With rev-vdW-DF2, we obtain for tungsten diselenide (space group R-3m, No. 166) a V/N of 20 Å^3/atom. Experiment gives WSe2 (P63/mmc) a volume of 20.26 Å³/atom (diffraction).
With DFT (LDA), we obtain for SOI$_{2}$ (space group P2$_{1}$/m, No. 11) (remark: doubtful) a V/N of 25 Å^3/atom.
Calculations on ordered Hf$_{0.75}$Ti$_{0.25}$O$_{2}$ (space group Pmmm, No. 47) (at 3 GPa) with PET-OMAD-S (machine-learned potential) yield a V/N of 10 Å^3/atom.
Calculations on ScAsS (space group P4/nmm, No. 129) with DFT-PBEsol yield a V/N of 18 Å^3/atom.
With DFT-PBEsol, we obtain for Nb$_{2}$V$_{2}$PdIn (space group Cmm2, No. 35) a V/N of 16 Å^3/atom.
With N12, we obtain for Ca$_{2}$Pd$_{4}$As$_{3}$Sb (space group P-4m2, No. 115) a V/N of 19 Å^3/atom.
Calculations on NaLiGeTeO$_{6}$ (space group R3, No. 146) (-1% biaxial strain in the (0001) plane) with DFT-r2SCAN yield a V/N of 11 Å^3/atom.
Calculations on Hf$_{3}$Ru$_{4}$Zn (space group R-3m, No. 166) (+3% biaxial strain in the (0001) plane) with DFT-PBEsol yield a V/N of 16 Å^3/atom.
Calculations on BaAg2SiSe2Te2 (space group Fmm2) (+1% uniaxial strain along [001]) with DFT-r2SCAN yield a V/N of 29 Å^3/atom.
With DFT-PBEsol, we obtain for CaTaNO2 (space group No. 74) a V/N of 13 Å^3/atom.
Calculations on manganese aluminum (space group Pm-3m, No. 221) (+0.8% biaxial strain in the (001) plane) with SevenNet-l3i5 (machine-learned potential) yield a V/N of 13 Å^3/atom.
With MACE-MPA-0 (machine-learned potential), we obtain for MnFe$_{3}$ (space group R-3m, No. 166) a V/N of 11 Å^3/atom.
Calculations on Pr$_{2}$Zr$_{2}$O$_{5}$S$_{2}$ (space group I4/mmm, No. 139) (+1.5% biaxial strain in the (001) plane) with PET-OMat-S (machine-learned potential) yield a V/N of 18 Å^3/atom.
With DFT-PBEsol, we obtain for HfNb$_{2}$WC$_{3}$ (space group R3m, No. 160) a V/N of 12 Å^3/atom.
With DFT-PBEsol, we obtain for YSnGe (space group P6$_{3}$/mmc, No. 194) a V/N of 24 Å^3/atom.
With r2SCAN+D3(BJ), we obtain for CdI2-type tin diselenide a V/N of 26 Å^3/atom. In experiments on it, the volume is 25.74 Å³/atom (diffraction).
With DFT-r2SCAN, we obtain for MgZrPd (space group P-62m, No. 189) a V/N of 19 Å^3/atom.
Calculations on AlIn$_{2}$N$_{2}$P (space group P3m1, No. 156) with DFT-r2SCAN yield a V/N of 17 Å^3/atom.
With vdW-DF-cx, we obtain for Ca$_{2}$PbCl$_{6}$ (space group P-31m, No. 162) (+1.5% biaxial strain in the (0001) plane) a V/N of 29 Å^3/atom.
With r2SCAN-L, we obtain for CaCu2Sn2 (space group I4/mmm) a V/N of 22 Å^3/atom.
Calculations on C$_{4}$H$_{4}$N$_{8}$ (space group P2$_{1}$/c, No. 14) (at 0.5 GPa) with rVV10 yield a V/N of 10 Å^3/atom. In experiments on C4H4N8 (P21/c) at ambient pressure, the volume is 10.18 Å³/atom (100 K, diffraction).
Calculations on Pd$_{2}$CuSn$_{4}$ (space group R-3m, No. 166) (+3% biaxial strain in the (11-20) plane) with GAM yield a V/N of 23 Å^3/atom.
With HSE06+D3, we obtain for Ca$_{2}$Al$_{2}$Te$_{5}$ (space group P-3m1, No. 164) (+0.8% biaxial strain in the (0001) plane) a V/N of 33 Å^3/atom.
Calculations on La4BiAs2Te (space group P2/m) with TM yield a V/N of 32 Å^3/atom.
Calculations on GaAl$_{5}$P$_{5}$Sb (space group P3m1, No. 156) with DFT-r2SCAN yield a V/N of 22 Å^3/atom.
With DFT-HSE06, we obtain for Cs$_{2}$AgPbBr$_{5}$Cl (space group I4mm, No. 107) a V/N of 35 Å^3/atom.
With r2SCAN+SOC, we obtain for In$_{5}$GaAs$_{4}$Sb$_{2}$ (space group P3m1, No. 156) a V/N of 30 Å^3/atom.
With PET-OMAD-S (machine-learned potential), we obtain for Pd$_{3}$Al (space group I4/mmm, No. 139) a V/N of 14 Å^3/atom.
Calculations on Sc$_{3}$Hf$_{2}$TiIr$_{6}$ (space group Cmmm, No. 65) with DFT-PBEsol yield a V/N of 16 Å^3/atom.
With SG4, we obtain for TiRhPtCu (space group Pmmm, No. 47) (at 1.5 GPa) a V/N of 14 Å^3/atom.
Calculations on Ge$_{3}$Si$_{2}$C (space group Cm, No. 8) (+2% biaxial strain in the (001) plane) with DFT-r2SCAN yield a V/N of 18 Å^3/atom.
With BEEF-vdW, we obtain for Ag$_{4}$NpO$_{5}$ (space group I4/m, No. 87) a V/N of 16 Å^3/atom.